Band gap: calculated and measured

zinc-blende ZnS (F-43m): calculated: PBE0 4.14 eV; HSE06 3.38 eV; PBEsol 2.09 eV; mBJ 3.80 eV; PBE 2.02 eV; GW (G₀W₀@PBE) 3.36 eV; GW (G₀W₀@PBEsol) 3.33 eV; r2SCAN 2.71 eV | lab: 3.54 eV (sphalerite, 298 K); 3.6 eV (sphalerite); 3.68 eV (zinc blende, direct, bulk)
CeSb (Fm-3m): calculated: optPBE-vdW 0.00 eV; HISS 0.00 eV; PBE 0.00 eV; LDA (VWN) 0.00 eV; r2SCAN 0.00 eV; PBEsol 0.00 eV; HSE06 0.00 eV; LDA 0.00 eV | lab: 0 eV (a metal, no gap)
anti-ThCr2Si2-type Dy2BiO2: calculated: PBEsol 0.00 eV; HSE06 0.00 eV; EV93 0.00 eV; WC 0.00 eV | lab: 0 eV (ThCr2Si2 type, a metal, no gap)
GaSe (P-6m2): calculated: PBE 0.79 eV; r²SCAN+D4 1.48 eV; GW (G₀W₀@PBE) 1.61 eV; r2SCAN 1.29 eV; MS2 1.25 eV; LDA 0.55 eV; GW (G₀W₀@r²SCAN) 2.18 eV; rVV10 0.62 eV | lab: 2.03 eV (300 K, quoted from Bube 1960); 2.0 eV (300 K)